Computed values

KO3Br (space group R3m), -3% biaxial strain in the (0001) plane / PBE+D3 / hole mass (harmonic mean over directions): 1.301 m_e / energy relative to the unstrained cell: 5.089 meV/atom / mean in-plane stress, positive in tension: -1.508 GPa
zinc-blende ZnS / Stillinger-Weber (force field) / shear modulus (Hill average): 21.84 GPa / Young's modulus (Hill average): 59.98 GPa / elastic constant C11: 104.5 GPa / elastic constant C12: 66.16 GPa / elastic constant C44: 23.81 GPa / Poisson's ratio (Hill average): 0.373; vs lab value: shear modulus 31.2 GPa (β), Young's modulus 74 GPa (polycrystal, CVD, treated at high temperature and pressure), C11 106.7 GPa (zincblende), C12 65.3 GPa (zincblende, 300 K), C44 44.83 GPa (zinc blende), Poisson's ratio 0.318 (isotropic average of measured elastic constants)